Compound, Space group, System, Functional, Result, experiment
ordered W0.25Mo0.75Se0.25Te1.75, P3m1, "Bi_Mo defect (site 3 of 3), doped with 16.7% bismuth", rVV10, a-axis lattice constant 3.598 angstrom; c 28.72 angstrom; mean dopant–neighbour distance over the 6 closest atoms 3.166 angstrom; per-atom volume change ΔV/V_0 3.683 %, -
TaMoCN, P-6m2, "O substituting for N, 1 in 8", PBEsol, a-axis lattice constant 3.638 angstrom; c 4.267 angstrom; mean dopant–neighbour distance over the 5 closest atoms 2.294 angstrom; per-atom volume change ΔV/V_0 0.946 %, -
Si2CGe, P3m1, "P_Ge defect, 1 out of 9", PBEsol, a-axis lattice constant 3.413 angstrom; c 5.900 angstrom; mean dopant–neighbour distance over the 4 closest atoms 2.244 angstrom; per-atom volume change ΔV/V_0 -0.835 %, -
Fe2CoNi, P4/mmm, -, PBEsol, a-axis lattice constant 2.869 angstrom; c 5.334 angstrom; mass per unit volume 8.674 g/cm3; mean nearest-neighbour (NN) spacing 2.426 angstrom; average distance from Fe to its 14 nearest neighbors 2.588 angstrom, -
SnO2, Cmmm, "Ti_Sn defect (site 2 of 2), -2.4% (110) epitaxial strain, dopant fraction 1/8", PBE, a-axis lattice constant 6.669 angstrom; b-axis lattice constant 6.834 angstrom; c 3.165 angstrom; mean dopant–neighbour distance over the 6 closest atoms 1.985 angstrom; per-atom volume change ΔV/V_0 -0.861 %, -
nantokite (CuCl), -, "Se_Cl defect, 1 out of 16", r2SCAN, a-axis lattice constant 5.372 angstrom; mean dopant–neighbour distance over the 4 closest atoms 2.283 angstrom; per-atom volume change ΔV/V_0 0.805 %, -
RbFe2Bi2, I4/mmm, "Sb_Bi defect, doped with 10% antimony", PBEsol, a-axis lattice constant 3.560 angstrom; c 19.13 angstrom; mean dopant–neighbour distance over the 4 closest atoms 2.611 angstrom; per-atom volume change ΔV/V_0 -0.511 %, -
HfNbCN, P3m1, -, PBE, a-axis lattice constant 3.127 angstrom; c 5.436 angstrom, -
ordered InAs0.5P0.5, P3m1, "Cd_In defect (next to 1 As and 3 P), 1 out of 18", r2SCAN, a-axis lattice constant 4.228 angstrom; c 6.987 angstrom; mean dopant–neighbour distance over the 4 closest atoms 2.597 angstrom; per-atom volume change ΔV/V_0 -0.155 %, -
Pt3SSe5, P3m1, "Cl substituting for S, 1 in 4", PBE+D3(BJ), a-axis lattice constant 3.746 angstrom; c 14.47 angstrom; mean dopant–neighbour distance over the 3 closest atoms 2.589 angstrom; per-atom volume change ΔV/V_0 1.128 %, -
CoNiSi4, P4/nmm, -, PBEsol, a-axis lattice constant 3.774 angstrom; c 10.66 angstrom, -
Ge4SSe2Te, Pm, "I substituting for Te, 1 in 4", r²SCAN+rVV10, a-axis lattice constant 4.581 angstrom; b-axis lattice constant 3.810 angstrom; c 11.04 angstrom; mean dopant–neighbour distance over the 3 closest atoms 3.013 angstrom; per-atom volume change ΔV/V_0 -0.805 %, -
PbCdSeTe, Cm, -, PBE, a-axis lattice constant 7.558 angstrom; b-axis lattice constant 4.361 angstrom; c 7.536 angstrom; mass per unit volume 7.468 g/cm3; mean nearest-neighbour (NN) spacing 3.005 angstrom; average distance from Se to its 6 nearest neighbors 3.022 angstrom, -
HfTiVN3, P3m1, "O_N defect (next to 3 Hf and 3 Ti), doped with 16.7% oxygen", r2SCAN, a-axis lattice constant 3.079 angstrom; c 7.354 angstrom; mean dopant–neighbour distance over the 6 closest atoms 2.301 angstrom; per-atom volume change ΔV/V_0 1.065 %, -
ordered Ga0.5Al0.5P, R3m, "Cd_Al defect (site 2 of 2), 1 out of 8", r2SCAN, a-axis lattice constant 3.868 angstrom; c 38.16 angstrom; mean dopant–neighbour distance over the 4 closest atoms 2.517 angstrom; per-atom volume change ΔV/V_0 1.254 %, -
LiAc4HgGe2, R-3m, -, r2SCAN, a-axis lattice constant 5.588 angstrom; c 27.54 angstrom, -
CuNbO3, R-3c, -, PBEsol, a-axis lattice constant 5.148 angstrom; c 14.26 angstrom; mass per unit volume 6.224 g/cm3; mean nearest-neighbour (NN) spacing 1.964 angstrom; shortest interatomic contact 1.954 angstrom, -
Mg3NH3, Pm-3m, -, PBEsol, a-axis lattice constant 4.189 angstrom, -
ordered Sn1.5Ge0.5SiN4, Pm, -, PBEsol, a-axis lattice constant 8.234 angstrom; b-axis lattice constant 3.176 angstrom; c 8.263 angstrom; mass per unit volume 5.271 g/cm3; mean nearest-neighbour (NN) spacing 1.843 angstrom; lattice angle β of the conventional cell 119.5 deg, -
ordered Sn0.5Ge0.125Si0.375, R3m, "Sb_Si defect (next to 3 Ge and 1 Si), +1% (0001) epitaxial strain, dopant fraction 1/12", PBEsol, a-axis lattice constant 4.266 angstrom; c 42.16 angstrom; mean dopant–neighbour distance over the 4 closest atoms 2.712 angstrom; per-atom volume change ΔV/V_0 0.272 %, -
LiFeAs, P4/nmm, -, PBE, a-axis lattice constant 3.783 angstrom; c 6.155 angstrom; mass per unit volume 5.192 g/cm3; mean nearest-neighbour (NN) spacing 2.468 angstrom; shortest interatomic contact 2.351 angstrom, "a = 3.77, c = 6.351 Å (tetragonal, powder X-ray diffraction)"
rutile-type SiO2, -, "N_O defect, 1 out of 16", PBEsol, a-axis lattice constant 4.204 angstrom; c 2.693 angstrom; mean dopant–neighbour distance over the 3 closest atoms 1.804 angstrom; per-atom volume change ΔV/V_0 0.864 %, -
ε-Ti2N, -, -, PBEsol, a-axis lattice constant 4.909 angstrom; c 3.007 angstrom; mass per unit volume 5.028 g/cm3; mean nearest-neighbour (NN) spacing 2.061 angstrom; shortest interatomic contact 2.061 angstrom, "a = 4.94, c = 3.03 Å (ε, tetragonal), density 4.91 g/cm³ (X-ray density)"
ordered Ga0.5Al0.5As0.5Sb0.5, Pmm2, -, PBE, a-axis lattice constant 4.228 angstrom; b-axis lattice constant 4.234 angstrom; c 5.985 angstrom; mass per unit volume 4.547 g/cm3; mean nearest-neighbour (NN) spacing 2.558 angstrom; average distance from Ga to its 4 nearest neighbors 2.596 angstrom, -